Computed values

## Cd₄Ca₄AsP₃Cl₄ [P6̄m2]
DFT (PBE) results
enthalpy of mixing ΔH_mix from the P6̄m2 end members CdCaAsCl and CdCaPCl: 0.010 meV/atom

## (110)-oriented intermetallic CoCu₃ surface [Fm3̄m], 8.1 Å film
DFT (PBE) results
net magnetization: 0.4 μB/atom

## copper gallium aluminum sulfide Cu₂GaAlS₄ [I4̄], germanium dopant on an aluminum site, 1 in 4
DFT (PBE) results
calculated maximum bandgap in the neighbourhood of the Fermi energy: 0.421 eV
calculated HOMO-LUMO energy gap ΔEHL: 0.000 eV

## α-cristobalite SiO2 [P41212], (001) surface, 7.1 Å film
DFT (PBE) results
conduction band minimum below the vacuum level: 4.6 eV
experiment: SiO2 (amorphous): electron affinity = 0.9 eV (300 K, approximate)

## TiSiO4 [Cmmm]
DFT (PBEsol) results
calculated maximum bandgap in the neighbourhood of the Fermi energy: 1.025 eV
calculated HOMO-LUMO energy gap ΔEHL: 1.025 eV

## CsCNS, (100)-oriented slab, about 8 Å thick, with Te for the outermost S
HSE06@PBE results
calculated bandgap energy: 4.3 eV

## (112̄0)-oriented alpha-silver aluminate surface, 7.2 Å film
DFT (PBEsol) results
surface energy σ: 1.4 J/m2

## WMoS3Se [P3m1], V substituting for W, 1 in 4
r2SCAN+rVV10 results
remark: doubtful: it includes the strain energy of another functional's geometry
ΔE_sub: -0.3 eV

## indium aluminum nitride In₂AlN₃ [Imm2], (010) surface, 20.3 Å film
DFT (PBEsol) results
ionization potential: 5.2 eV

## In₅SbPAs₃ [P1]
DFT (PBEsol) results
calculated bandgap energy: 0.0 eV

## Ta [Im-3m], (110) surface, 20.9 Å film
MACE-MPA-0 (machine-learned potential) results
surface energy σ: 2.2 J/m2
experiment: Ta (Im-3m): mean surface energy = 2.5 J/m² (solid-vapor, at the melting point)

## InAlO3 [C2/m]
DFT-LDA results
remark: doubtful: it includes the strain energy of another functional's geometry
formation energy per atom: -2.6 eV per atom

## InP, (110) film, about 13 Å thick, with As for the outermost P
DFT (PBE) results
conduction band minimum below the vacuum level: 4.1 eV

## SrHCl (strontium hydride chloride) [P4/nmm]
WC results
volume per atom: 19 Å^3/atom
experiment: volume = 19.50 Å³/atom (diffraction)

## Ge₃Si [P3m1], neutral copper at an interstitial site, 36-atom cell
DFT (PBE) results
maximum host-atom displacement: 0.032 Å

## FeB-type hafnium monosilicide
DFT (PBE) results
formation energy per atom: -0.8 eV per atom
experiment: formation enthalpy = -142 kJ/mol, or -0.737 eV/atom (298 K)

## LaZnPO [P4/nmm], bismuth dopant on a zinc site, under -2.4% of biaxial strain in the (001) plane (on the ordered crystal's own axes), 1 in 8
DFT (PBE) results
ΔE_sub: 3.9 eV

## Al₇GaP₄As₄ [Pmm2], neutral phosphorus vacancy (next to 3 Al and 1 Ga), 32-atom cell
DFT (PBE) results
remark: doubtful: the moment doesn't fit the electron count, so bands are partly filled on this k-mesh
total spin moment per cell: 0.770 μ_B
maximum atom-resolved spin moment: 0.126 μ_B

## Ti₂ZrCN₂ [I4mm]
DFT (PBEsol) results
volume per atom: 10 Å^3/atom

## InGa2Al2As4P [Cm]
MACE-MPA-0 (machine-learned potential) results
volume per atom: 24 Å^3/atom

## LiCl (lithium chloride) [Immm], sulfur dopant on a chlorine site, under +1.5% of biaxial strain in the (110) plane, 1 in 27
DFT (PBEsol) results
lattice parameter a: 3.548 Å
unit-cell parameter b: 3.632 Å
unit-cell edge length c: 5.137 Å
average distance from the impurity site to the 6 nearest atoms: 2.561 Å
change in average atomic volume: -0.392 %

## (001)-oriented rock-salt cesium chloride surface, 10.3 Å film
DFT (PBEsol) results
conduction band minimum below the vacuum level: 1.1 eV

## (001)-oriented rock-salt rubidium fluoride surface, 14.4 Å film
DFT (PBE) results
conduction band minimum below the vacuum level: 0.8 eV

## tantalum tungsten molybdenum sulfide Ta₂WMoS₈ [Pmm2], neutral sulfur vacancy (next to 1 Mo and 2 Ta), 24-atom cell, from the pure elements
MACE-MPA-0 (machine-learned potential) results
remark: doubtful: it includes the strain energy of another functional's geometry
defect formation energy: 2.6 eV

## Ga₃Al₂InN₃P₃ [P31m], neutral nitrogen vacancy, 36-atom cell, from the pure elements
PET-OMAD-S (machine-learned potential) results
defect formation energy: 2.3 eV

## TaMoS₂Se₂ [P6̄m2], arsenic dopant on a selenium site, 1 in 8
r2SCAN meta-GGA results
remark: doubtful: it includes the strain energy of another functional's geometry
ΔE_sub: 1.7 eV

## C11b NbSi2 [I4/mmm], Re substituting for Nb, 1 in 9
DFT (PBE) results
remark: doubtful: it includes the strain energy of another functional's geometry
ΔE_sub: 0.0 eV

## Ta4N5 [I4/m], (001) surface, 6.4 Å film
DFT (PBEsol) results
surface energy σ: 1.6 J/m2

## hafnium vanadium oxide Hf₃VO₈ [C222]
r2SCAN meta-GGA results
maximum atom-resolved spin moment: 1.039 μ_B

## gamma-TiAl [P4/mmm]
DFT-LDA results
remark: doubtful: it includes the strain energy of another functional's geometry
formation energy per atom: -0.4 eV per atom
experiment: formation enthalpy = -72.7 kJ/mol

## InGa₇Se₇S [P3m1]
HSE06@PBE results
calculated maximum bandgap in the neighbourhood of the Fermi energy: 1.479 eV
calculated HOMO-LUMO energy gap ΔEHL: 1.479 eV

## CoAgAl2 [P4/mmm], (110) surface, 6.1 Å film
DFT (PBEsol) results
net magnetization: 0.1 μB/atom